monoclinic ZrNa2TeO6 (P21/c) (element: Zr) was studied in harmonic phonons in HSE06 (as a correction to r²SCAN's), where its lowest zone-center optical phonon frequency (HSE06, imaginary shown as negative) equals 104 cm^-1, its maximum HSE06 phonon frequency at Γ (no NAC) equals 870 cm^-1, its lowest phonon frequency at cell-doubling wavevectors (HSE06, negative if imaginary) equals 75 cm^-1, its wavenumber of the largest imaginary mode at the HSE06 level (written as negative, 0 if absent) equals 0 cm^-1, its highest HSE06 phonon frequency equals 877 cm^-1 and its HSE06 mean phonon frequency ⟨ω⟩ equals 349 cm^-1.

SrMg2Cu9 (P63/mmc) was studied in r2SCAN meta-GGA, where its hyperbolic window width ΔE equals 0.00 eV, its C* equals 8, its lightness index L* equals 87, its color coordinate a* equals 3, its b* component in CIE L*a*b* color space equals 7 and its minimum principal-axis plasma energy ħω_p,min equals 3.90 eV.

Within HSE06 hybrid DFT, monoclinic Mn4H7 (P21/m) is found to have a calculated direct gap E_g^dir of 2.23 eV.

monoclinic Hg3Tl2Te4 (C2/c) was studied in r²SCAN+rVV10, where its formation energy from the elements equals -0.24 eV/atom.

Within r²SCANh, dolomite-type BaTiB2O6 (R-3) is found to have a calculated band gap of 3.89 eV.

monoclinic V2Ga4O9 (C2/c) was studied in Boltzmann equation in r²SCAN+U, where its wave-like tunneling fraction of the lattice thermal conductivity at room temperature from the Boltzmann transport equation with r2SCAN+U equals 10.09 % and its mean fractional linewidth ⟨Γ/ω⟩ at room temperature from the r2SCAN+U phonon Boltzmann equation equals 2.15 %.

Within PBE0, ferroelectric orthorhombic HfO2 (remark: without LO-TO splitting) is found to have a top zone-centre optical mode of 746 cm^-1. In the lab, HfO2 (P21/c) shows a highest zone-centre phonon of 773 cm⁻¹ (Raman scattering).

Within r²SCAN, with HSE06's ε∞, YZr5O12 (P1) is found to have a maximum electromechanical coupling coefficient k_t² of 1.2 %, a piezoelectric voltage coefficient g_33 along the direction of its maximum of 33.2 mV m/N, a max. harvester FoM e31,f²/ε of 12.3 GPa and a maximum thickness-shear mode (TSM) coupling k² of 7.1 %.

Within r2SCAN meta-GGA, orthorhombic Co5Ti (Cmmm) is found to have an atomic volume of 11.4 A^3/atom.

Within Boltzmann equation in r²SCAN, with Ge's mass set to 300, antifluorite Mg2Ge (Fm-3m) (temperature: 300, grain: 50, mass of: Ge, mass: 300.0) is found to have a mean phonon thermal conductivity κ_ph for 50 nm grains at room temperature from the Boltzmann transport equation with r2SCAN force constants and an altered mass for one atomic species of 4.13 W/m-K.

The (11-20) surface of AlB2-type ZrB2 (P6/mmm) was studied in r2SCAN meta-GGA, where its work function equals 4.02 eV. Measurements on ZrB2 (P6/mmm) find a work function of 3.69 eV (extrapolated to 0 K from linear high-temperature dependence).

Within r2SCAN meta-GGA, pseudowollastonite-type SrSiO3 is found to have a mass per unit volume of 3.65 g cm⁻³, an E_compound − E_competing phases of -57 meV/atom and an atomisation energy per atom of 6.27 eV/atom. Measurements on SrSiO3 (C2/c) find a density of 3.65 g/cm³ (monoclinic).

Within Boltzmann equation in r²SCAN, chalcopyrite ZnSiP2 (I-42d) is found to have an off-diagonal fraction κ_OD/κ_L at room temperature (BTE, r2SCAN) of 0.58 %, a ratio of largest to smallest principal lattice thermal conductivity at room temperature from the phonon Boltzmann equation at the r²SCAN level of 1.01, a smallest eigenvalue of the κ_L tensor at room temperature (r2SCAN-BTE) of 27.68 W/m-K, an average phonon broadening relative to mode frequency at room temperature from the BTE with the r2SCAN functional of 0.62 % and a κ_l,avg at room temperature (r²SCAN) of 27.73 W/m-K.

the trigonal GaBaK (0001) surface (P-3m1) was studied in r2SCAN meta-GGA, where its surface energy per unit area equals 0.12 J/m².

Within r2SCAN meta-GGA, Mg4ZnO5 (C2/m) is found to have a largest eigenvalue of κ_lat (r2SCAN, phonon BTE, T = 300 K) of 21.17 W/m-K.

Within HSE06, on the structure from r²SCAN, C-type Gd2O3 is found to have a HSE06 electronic dielectric constant of 3.74. As measured, it has an electronic permittivity of 4.41 (square of refractive index).

the tetragonal Mn2ErSi2 (103) surface (I4/mmm) was studied in r2SCAN meta-GGA, where its surface energy per unit area equals 1.61 J/m².

orthorhombic WBa2O5 (Pnma) was studied in HSE06 hybrid DFT, where its atomic volume equals 15.4 A^3/atom.

Within r2SCAN meta-GGA, rhombohedral Ir3VHf2 (R-3m) is found to have a formation energy from the elements of -0.87 eV/atom.

tetragonal Sn2Co2Th (P4/nmm) was studied in r2SCAN meta-GGA, where its mass per unit volume equals 9.78 g cm⁻³, its E_compound − E_competing phases equals 93 meV/atom, its atomisation energy per atom equals 4.61 eV/atom and its total DOS at the Fermi energy equals 0.58 per eV per atom.

Within r2SCAN meta-GGA, rhombohedral ErKTe2 (R-3m) is found to have a formation energy from the elements of -1.64 eV/atom.

Within r²SCAN+rVV10, monoclinic ordered InSe0.75S0.25 (Cm) is found to have a K_0 of 28 GPa.

Within Boltzmann equation in the hybrid HSE06, orthorhombic Cr2Mg3O7 (Cmc21) (temperature: 300) is found to have a mode-averaged relative phonon linewidth ⟨Γ/ω⟩ (HSE06 + BTE, 300 K) of 2.58 % and an off-diagonal fraction κ_OD/κ_L at room temperature from phonon Boltzmann transport at the HSE06 level of 21.65 %.

Within r2SCAN meta-GGA, the hexagonal NiHf5Sb3 (21-30) surface (P63/mcm) (no spin) is found to have a surface energy per unit area of 1.31 J/m².

tetragonal GaCuZr4 (I422) was studied in r2SCAN meta-GGA, where its phonon-limited resistivity at room temperature along the most conductive direction (r2SCAN, with any spin-orbit correction) equals 74.23 μΩ cm.

Within optB86b-vdW, orthorhombic ScSe3 (Cmcm) is found to have a net spin moment of 0.00 Bohr magnetons per atom.

the hexagonal VNbGeC (10-10) surface (P63mc) was studied in r2SCAN meta-GGA, where its work function equals 4.01 eV.

cubic CoAsS (P213) was studied in PBEsol, with HSE06's band energies, where its μ_amb equals 55 cm² V⁻¹ s⁻¹.

tetragonal NiCa2O4 (I4/mmm) was studied in r2SCAN meta-GGA, where its K_0 equals 138 GPa.

TlPrTe2 (R-3m) was studied in HSE06 hybrid DFT (remark: 4f levels left out), where its calculated direct gap E_g^dir equals 1.92 eV and its calculated band gap with SOC equals 0.99 eV.

the tetragonal ZnCo4 (110) surface (I4/m) was studied in r2SCAN meta-GGA, where its surface energy per unit area equals 2.23 J/m².

cubic Zn3Mo (Pm-3m) was studied in r2SCAN meta-GGA, where its mass per unit volume equals 8.66 g cm⁻³, its E_compound − E_competing phases equals -42 meV/atom, its atomisation energy per atom equals 2.59 eV/atom and its total DOS at the Fermi energy equals 0.21 per eV per atom.